Calculated properties

Na₂PS₃ (C2/m, No. 12), (110) facet, 11.1 Å thick film by DFT (PBE) (remark: doubtful: it includes the strain energy of another functional's geometry) → specific surface energy 0.1 J m⁻²
NbTi₂Hf₂C₂N₃ (Imm2, No. 44) by r2SCAN meta-GGA → mean bond length at the C site for 6-fold coordination 2.211 Å
layered LiTiO2 (R-3m), (11-20) surface, 7.2 Å film by DFT-LDA → density of states within about 0.2 eV of the Fermi energy 0.254 states/eV per atom
beta-Ge₃N₄ by revPBE+D3(BJ) → mean atomic volume 12 Å³ per atom
In4AsN3 (P-43m), P substituting for N, 1 in 12 by DFT (PBE) → a 5.388 Å, average distance from the dopant site to its 4 nearest neighbors 2.568 Å, relative variation of the volume per atom 3.026 %
ordered Zr₀.₂₅Ti₀.₇₅O₂ (Immm, No. 71) by HSEsol → calculated band gap 3.4 eV
SbGaSe₂Te (R3m, No. 160) by PBE+D3(BJ) → mean atomic volume 25 Å³ per atom
GaScO₃ (C2/m, No. 12) by DFT (PBE) → calculated minimum vertical band gap 3.315 eV
Pd₂KO₃ (R3̄m, No. 166), neutral v(K), relative to the pure elements, supercell of 24 atoms by DFT-LDA (remark: doubtful: it includes the strain energy of another functional's geometry) → formation energy 3.0 eV
Te, (0001) slab, ≈8 Å thick, Te → S substitution at the outermost Te sites by DFT (PBEsol) → separation of the outermost nuclei along the surface normal 4.059 Å
vacancy-ordered double perovskite PtRb₂I₆, neutral Iᵢ, relative to the pure elements, supercell of 36 atoms by DFT (PBE) (remark: doubtful) → formation energy 1.1 eV
LaRu4P12 (Im-3), Mn substituting for Ru, 1 in 8 by r2SCAN meta-GGA → density of states within about 0.4 eV of the Fermi energy 0.138 states/eV per atom, DOS spin polarization near EF -25.16 %, total spin moment per cell 2.312 Bohr magnetons, largest local spin magnetic moment μ_spin 2.393 Bohr magnetons
B2 AlRu by DFT (PBEsol) → density of states within about 0.4 eV of the Fermi energy 0.734 states/eV per atom, direction-averaged Drude plasma frequency 7.861 eV, ⟨ρλ⟩ (orientational average) 5.532 10⁻¹⁶ Ω m²
ordered In₀.₅Al₀.₅As₀.₅Sb₀.₅ (P3m1, No. 156), (112̄0) facet, 6.4 Å thick film by DFT (PBEsol) → electron affinity 4.6 eV
Ru2Ni2Cu (C2/m), (001) surface, 10.8 Å film by DFT (PBEsol) → specific surface energy 3.5 J m⁻²
Sc₂Se₂Te, two-dimensional crystal by vdW-DF-cx → calculated largest gap near EF 1.060 eV, calculated energy of the lowest unoccupied state relative to the highest occupied state 1.060 eV
3R-Nb₂CS₂ by optB88-vdW → density of states within about 0.2 eV of the Fermi energy 0.298 states/eV per atom
MgZnF4 (Cmmm), (100) surface, 9.7 Å film by HSE06@PBE → VBM depth below vacuum 10.6 eV
Ba₂OI₂ (Ibam, No. 72), P(O), 1 of 10 replaced by r2SCAN meta-GGA → a 7.652 Å, lattice parameter b 14.00 Å, unit-cell edge length c 6.996 Å, average distance from the dopant site to its 4 nearest neighbors 2.993 Å, relative variation of the volume per atom 2.617 %
IrLaGe₃ (I4mm, No. 107), Sb(Ge) (5-fold site), 1 of 15 replaced by r2SCAN+SOC (remark: doubtful: it includes the strain energy of another functional's geometry) → ΔE_sub 0.4 eV
HfCe₃O₈ (Pm3̄m, No. 221) by HSE03 → calculated band gap 3.2 eV
3C-SiC (F4̄3m, No. 216), neutral v(Si), 54-site supercell, μ_C at the C-rich limit by PET-OMAD-S (machine-learned potential) → formation energy 7.8 eV
Ni₂Co₃Si₁₀ (P1̄, No. 2), Cu(Ni), 1 of 4 replaced by DFT (PBE) → a 3.812 Å, lattice parameter b 6.602 Å, unit-cell edge length c 8.533 Å, average distance from the dopant site to its 8 nearest neighbors 2.396 Å, relative variation of the volume per atom 0.856 %
HgCd₅Se₃Te₃ (Cm, No. 8) by DFT (PBEsol) → a 7.697 Å, lattice parameter b 13.33 Å, unit-cell edge length c 7.700 Å, crystallographic density Dx 6.163 g/cm3, mean NN distance 2.675 Å, β (conventional cell) 109.5 °
Sn₂Co₃S₂ (R3̄m, No. 166), neutral v(S), 28-atom host supercell by DFT (PBEsol) → largest local spin magnetic moment μ_spin 0.713 Bohr magnetons
calcite-type InBO3 (R-3c), neutral H interstitial, 40-atom cell by DFT (PBE) → calculated largest gap near EF 2.517 eV, calculated energy of the lowest unoccupied state relative to the highest occupied state 0.000 eV; vs experiment: undoped InBO3 (calcite type, R-3c): band gap 5.3 eV (powder)
Sb2Se2Te, neutral Se vacancy (3-fold site) in a sheet, under -1.5% of biaxial strain in its plane, 35-atom cell by HSE06@PBE (remark: doubtful) → electron affinity 4.3 eV
Cd₆Te₄SSe (Cm, No. 8) by PET-OMat-S (machine-learned potential) → bulk modulus B0 38 GPa
rhombohedral GeSe, two-dimensional crystal, 2L by rev-vdW-DF2 (remark: doubtful) → VBM depth below vacuum 5.8 eV; vs experiment: GeSe (orthorhombic layered, Pnma): ionisation energy 5.48 eV (XPS)
rock-salt AgCl (Fm-3m), (001) surface, 10.9 Å film by r2SCAN meta-GGA → calculated minimum vertical band gap 2.739 eV; vs experiment: bulk AgCl (Fm-3m): smallest direct gap 5.1 eV (roughly, at an unstated temperature, from the absorption edge)
fcc Cu, (111) facet, 4.1 Å thick film by PET-OMat-S (machine-learned potential) → specific surface energy 1.4 J m⁻²; vs experiment: Cu (Fm-3m): mean surface energy 1.75 J/m² (in ultra high vacuum or helium)
TiSiC2 (P63mc), (11-20) surface, 6.4 Å film by MACE-MPA-0 (machine-learned potential) → specific surface energy 1.8 J m⁻²